With LDA, we obtain for FeB2N3 (R32, No. 155) (collinear AFM, moments changing sign from one (10-10) plane to the next) a density of electronic states g(E) within roughly 0.4 eV on either side of the Fermi level of 0.428 states/eV per atom and a largest local magnetic moment (spin contribution) of 0.792 μB.

With MACE-MPA-0 (machine-learned potential), we obtain for ZrVMn (Imma, No. 74) (remark: without LO-TO splitting) a highest optical phonon frequency at Γ of 264 1/cm.

With GGA-PBEsol, we obtain for AgCuCl2 (P3m1, No. 156) a conduction-band effective mass of 0.18 mₑ.

Calculations on AuCu2Sn3 (Cm, No. 8) ((001)-plane biaxial strain: -0.75%) with GGA-PBE yield a mean atomic volume of 21 Å³ per atom.

Calculations on Fe4Co3Ni (Cmmm) with GGA-PBEsol yield a density of electronic states g(E) within roughly 0.2 eV on either side of the Fermi level of 0.999 states/eV per atom, a spin polarization near the Fermi level of -70.17 % and a largest local magnetic moment (spin contribution) of 2.675 μB.

Calculations on ordered Hf0.5Zr0.5Cl4 (P2, No. 3) ((001)-plane biaxial strain: +1.5%) with rev-vdW-DF2 yield a mean atomic volume of 28 Å³ per atom.

Calculations on zinc blende tin carbide with GW (G₀W₀@PBE) yield a calculated E_g (direct) of 1.347 eV.

With GGA-PBEsol, we obtain for AgO (silver(I,III) oxide) (P4_2/mmc, No. 131) ((001)-plane biaxial strain: -1.6%) (remark: without LO-TO splitting) a highest optical phonon frequency at Γ of 483 1/cm.

Calculations on ScGaN2 (P3m1) with SCAN yield a mean atomic volume of 13 Å³ per atom.

Calculations on SnPtS4 (P-3m1, No. 164) with PBE+D3(BJ) yield a bulk modulus K of 46 GPa.

With rev-vdW-DF2, we obtain for In2Al2N3Sb (P3m1, No. 156) ((0001)-plane biaxial strain: -3%) a mean atomic volume of 16 Å³ per atom.

Calculations on 6H-cadmium iodide (P3m1, No. 156) with PBE+D3 yield a mean atomic volume of 36 Å³ per atom. In experiments on CdI2 (R-3m), the volume is 35.47 Å³/atom (diffraction).

With LDA, we obtain for B1 tantalum carbide a mean atomic volume of 11 Å³ per atom. Experimentally, it has a volume of 11.04 Å³/atom (diffraction).

With LDA, we obtain for HfSSe (P3m1, No. 156) a mean atomic volume of 22 Å³ per atom.

With GGA-PBE, we obtain for CaNiO2 (R-3m) a net magnetic moment μ of 0.5 μB per atom.

Calculations on GeSi2C2Sn (Imm2, No. 44) (at 6 gigapascals) with r²SCAN yield a mean atomic volume of 14 Å³ per atom.

With GGA-PBEsol, we obtain for ordered CuSe0.5Te0.5 (P-6m2, No. 187) (uniaxially strained by +1.6% along [0001], zero transverse strain) a softest optical mode frequency at q = 0 (negative if unstable) of 87.82 1/cm.

With PBE+D3(BJ), we obtain for 1T-HfSe2 (P-3m1) a mean atomic volume of 24 Å³ per atom.

Calculations on Cu2TlTe2 (I4/mmm, No. 139) with LDA yield a density of electronic states g(E) within roughly 0.2 eV on either side of the Fermi level of 0.311 states/eV per atom.

Calculations on ZrCoSi2 (Pmn2_1, No. 31) with PET-OMat-S (machine-learned potential) yield a softest optical mode frequency at q = 0 (negative if unstable) of 123.8 1/cm.

With GGA-PBE, we obtain for Li2TaSbN4 (C2/m) a calculated E_g (direct) of 0.627 eV.

Calculations on Cu2ClI (R-3m) with LDA yield a mean atomic volume of 18 Å³ per atom.

Calculations on FeCoPd (I4mm) with GGA-PBE yield a lattice parameter a of 2.813 Å, a unit-cell edge length c of 9.828 Å, a ρ_calc of 9.446 g/cm^3 and a mean nearest-neighbor separation of 2.488 Å.

With GGA-PBEsol, we obtain for ScYAlN3 (P3m1) an elastic tensor component C33 of 428.9 GPa and an elastic tensor component C44 of 124.9 GPa.